Simulation summary

formula & space group & case & functional & remark & result & experiment \\
\hline
ordered Al$_{0.5}$Ga$_{0.5}$Cl$_3$ & C2 & two-dimensional crystal, 1 monolayer & PBE+D4 & doubtful & hole mass (harmonic mean over directions) 2.117 m_e & - \\
2H-silver & - & (0001)-oriented surface, film 4.8 angstroms in thickness & LDA+SOC & - & work function 4.8 eV & Ag (phase not stated): work function = 4.6 eV (polycrystal, Richardson value with fitted prefactor, thermionic emission) \\
ordered Ga$_{0.5}$Al$_{0.5}$As$_{0.5}$Sb$_{0.5}$ & Pmm2 & Fe-on-Ga substitution, 25% Fe doping & PBE & doubtful: the moment doesn't fit the electron count, so bands are partly filled on this k-mesh & net spin moment of the cell 3.521 μB; largest spin moment on one atom 2.965 μB & - \\
Li$_2$AgSn & Fm$\bar{3}$m & neutral Ag-on-Sn antisite defect, 32 atoms per supercell, pure elements as reference & r²SCAN & - & defect formation energy 0.4 eV & - \\
B2 TiRu & Pm$\bar{3}$m & - & optB86b-vdW & - & density of states within about 0.4 eV of the Fermi level 0.314 states/eV per atom & - \\
TiSn$_3$S$_7$Se & - & neutral Sn monovacancy (next to 5 S and 1 Se) in a sheet, calculated in a cell of 36 atoms & r²SCAN & doubtful & electron affinity 5.6 eV & - \\
α-Si3N4 & P31c & Al substituting for Si (site 1 of 2), 1 in 12 & PBEsol & - & theoretical widest gap near the Fermi level 4.653 eV; theoretical gap between filled and empty levels 0.000 eV & undoped Si3N4 (P31c): optical gap = 5.6 eV (powder, diffuse reflectance edge) \\
In3Al2As2Sb3 & Imm2 & (100) surface, 6.7 Å film & PBE & doubtful: the gap is so narrow that the bands may be crossed or inverted & theoretical band gap 0.0 eV & - \\
V$_4$Co$_3$Ni$_5$Sn$_4$ & P$\bar{4}$3m & - & SCAN & - & net moment 0.8 μB/atom & - \\
sodium peroxide & P$\bar{6}$2m & neutral O monovacancy (site 1 of 2), sodium-rich, 36 atoms/cell & PET-OMat-S (machine-learned potential) & - & defect formation energy -1.0 eV & - \\
ThCr2Si2-type BaNi$_2$As$_2$ & - & - & PBE & - & volume 21 Å³/atom & - \\
murashkoite (iron monophosphide) & - & neutral C interstitial, iron-rich, 32 atoms/cell & PBEsol & - & defect formation energy 3.8 eV & - \\